formula & space group & case & method & calculated bandgap energy [eV] & lab value \\
\hline
NbSn2Te8Zr & #6 & - & rev-vdW-DF2 & 0.0 & - \\
TlAt & Fm-3m & (001) surface, 10.5 Å film & HISS & 2.7 & - \\
Al2CuPtRu2 (100) surface & #65 & 8.3 Å thin film & r²SCAN+D3(BJ)-ATM+SOC & 0.0 & - \\
AlGeSc (100) surface & #63 & 3.9 Å thin film & HSE06 & 0.0 & - \\
MgSc2Ir & P4/mmm & (110) surface, 17.6 Å film & r2SCAN & 0.0 & - \\
BaMnP2S8 & #147 & - & HSE06 & 0.6 & - \\
AlNb2Ru3 & #123 & - & r2SCAN & 0.0 & - \\
calcium fluoride & #62 & - & DD-RSH-CAM & 13.4 & CaF2 (Fm-3m): band gap 12.0 eV (298 K) \\
CsSe2TeTl (010) surface & #12 & 8.1 Å thin film & r2SCAN & 0.4 & - \\
digallium pentatelluride & #12 & ultrathin sheet, 1L nanosheet & HISS & 1.7 & Ga2Te5 (I4/m): smallest direct gap 1.36 eV (film, optical absorption corrected for scattering) \\
ordered In0.6Ga0.4P (100) surface & #119 & 6.0 Å thin film & HSE06 & 1.1 & - \\
ordered Rb0.6Li0.4I (010) surface & #71 & 12.2 Å thin film & r²SCAN+D3(BJ)-ATM & 4.0 & - \\
PtRu4Sc5 (101) surface & #123 & 12.5 Å thin film & HSEsol & 0.0 & - \\
NiRu4V3 (100) surface & #139 & 4.2 Å thin film & r2SCAN & 0.0 & - \\
pyrite-type palladium pernitride & - & - & PBEsol0 & 1.1 & - \\
RuCo2Ni & P-6m2 & (11-20) surface, 6.4 Å film & PBEsol & 0.0 & - \\
HfZr5N5 & C2/m & (100) surface, 4.8 Å film & BEEF-vdW & 0.0 & - \\
AuLaSn (11-20) surface & #186 & 4.8 Å thin film & HSE03 & 0.2 & - \\
Co2Cu2Ni & #166 & - & PBEsol & 0.0 & - \\
indium(III) arsenide (001) surface & #136 & 4.3 Å thin film & HSEsol & 2.3 & bulk InAs (F-43m): band gap 0.35 eV (298 K) \\
Be2Mg4Te3Se2S & Cm & - & N12-SX & 2.9 & - \\
GaHf4N2Sn (11-20) surface & #187 & 8.0 Å thin film & HSE06 & 0.0 & - \\
CrFeSb4 (110) surface & #10 & 8.3 Å thin film & HSE12s & 0.0 & - \\
BaGeSn2 & #121 & - & r²SCAN+SOC & 0.0 & - \\
PtAg3 & Pm-3m & (311) surface, 7.3 Å film & HSE06 & 0.0 & - \\
Al2IrLa & #160 & - & HSE06 & 0.0 & - \\
BaPt2GeBi & P21/m & (010) surface, 7.0 Å film & PBEsol & 0.0 & - \\
Bi3InTe6 (010) surface & #36 & 7.6 Å thin film & SCAN+rVV10 & 0.9 & - \\
ZrCu3 & P63/mmc & (0001) surface, 6.3 Å film & HSE06 & 0.0 & - \\
AlGe2Pt7 (100) surface & #139 & 6.0 Å thin film & LDA & 0.0 & - \\
Cu3Au-type Mn3Sb (111) surface & - & 4.3 Å thin film & HSE06 & 0.0 & - \\
CrLiSe2 (11-20) surface & #166 & 11.0 Å thin film & HISS & 1.0 & - \\